DFT (r2SCAN) run on 4H hexagonal Ag, -3% biaxial strain in the (0001) plane (remark: doubtful) finished: strain energy per atom = 20.90 meV atom⁻¹
DFT (LDA) run on perovskite MgCNi3 finished: near-Fermi-level density of states (DOS, window half-width ≈ 0.2 eV) = 0.871 states/eV per atom
DFT (r2SCAN) run on fluorite-type NbH2 (space group Fm-3m), +1.2% uniaxial strain along [001] finished: mean atomic volume = 7.9 A^3/atom [experimental value: unstrained NbH2 (Fm-3m): volume 7.92 Å³/atom (diffraction)]
SevenNet-0 (machine-learned potential) run on cubic Laves phase Au2Pb finished: mean atomic volume = 22.3 A^3/atom [experimental value: volume 20.75 Å³/atom (diffraction)]
GFN1-xTB (tight binding) run on zinc-blende SiC, -3.6% biaxial strain in the (001) plane (remark: doubtful) finished: harmonic mean of the directional hole effective masses = 0.756 m_0 [experimental value: unstrained SiC (3C, F-43m): hole mass 0.45 m_e]
DFT-PBEsol run on cassiterite (SnO2), -2.4% biaxial strain in the (001) plane finished: m_e* = 0.18 m_0 [experimental value: unstrained SnO2 (P42/mnm): electron mass 0.3 m_e (density-of-states)]
DFT (r2SCAN) run on white tin (Sn) finished: near-Fermi-level density of states (DOS, window half-width ≈ 0.2 eV) = 0.447 states/eV per atom, average v_F = 13.27 10⁵ m/s, isotropically averaged Drude plasma energy = 9.061 eV, ħω_p,ab = 9.288 eV, Drude ħω_p (c-axis component) = 8.588 eV, product of resistivity and electron mean free path, averaged over directions = 8.588 10⁻¹⁶ Ω m²
DFT-PBEsol run on cubic ReO3 (space group Pm-3m), at 5 GPa finished: mean atomic volume = 13.1 A^3/atom [experimental value: ReO3 (Pm-3m) at ambient pressure: volume 13.02 Å³/atom (diffraction)]